DFT results

[PET-OMat-S (machine-learned potential)] Sc5Co4Pb [P4/mmm]: elastic constant C44 = 31.60 GPa, Poisson's ratio (Hill average) = 0.307, longitudinal speed of sound in a polycrystal = 4.691 km/s, transverse speed of sound in a polycrystal = 2.474 km/s, elastic Debye temperature = 319.3 K
[HSE06+D3] W2Mo2S2Te5Se [Cm, no. 8]: computed smallest direct gap = 1.552 eV
[HSE06+BSE] C4H12F4O2Se2Sn2 [P-1], +2.4% uniaxial strain along [100], other dimensions held: binding energy of the lowest direct exciton = 1.697 eV, energy of the lowest bright exciton = 3.347 eV, refractive index at 589 nm with excitons = 1.910
[r2SCAN meta-GGA] SnGe4S3Te2 [R3m, no. 160], +2.4% biaxial strain in the (0001) plane, other dimensions held: mean distance to the nearest neighbour = 2.706 Å, shortest distance from S to its first shell of neighbours = 2.603 Å, longest distance from S to its first shell of neighbours = 3.190 Å
[r2SCAN meta-GGA] CuHfN2 [I41/amd, no. 141]: formation energy = -0.93 eV/atom
[DFT (PBEsol)] Mg2Cd3SSe4 [Imm2, no. 44]: hole mass (harmonic mean over directions) = 0.624 m_e, shear modulus (Hill average) = 15.44 GPa, Young's modulus (Hill average) = 42.16 GPa, Poisson's ratio (Hill average) = 0.365, longitudinal speed of sound in a polycrystal = 3.989 km/s
[DFT (PBEsol)] BaVSe3 [Pm-3m, no. 221]: computed band gap = 0.00 eV
[r2SCAN meta-GGA] YMn2Sn2 [I4/mmm] (remark: not the ground state): density = 6.425 g/cm³, mean distance to the nearest neighbour = 2.839 Å, lattice constant a = 4.312 Å, lattice constant c = 12.13 Å, mean distance from the Mn site to its 4 nearest neighbours = 2.711 Å
[GLLB-SC] SiNH6F [R3m, no. 160]: computed band gap = 9.34 eV
[PET-OMat-S (machine-learned potential)] TaWIrCo5 [Amm2, no. 38]: lowest optical phonon at the zone centre (negative if imaginary) = 94.12 cm⁻¹
[GFN1-xTB (tight binding)] GaAlPAs [Pmm2, no. 25], -1% biaxial strain in the (001) plane: energy relative to the unstrained cell = 1.371 meV/atom, mean in-plane stress, positive in tension = -0.997 GPa
[r2SCAN meta-GGA] delafossite CuAlO2 [R-3m]: volume = 9.9 Å³/atom; vs experiment: volume 10.04 Å³/atom (diffraction)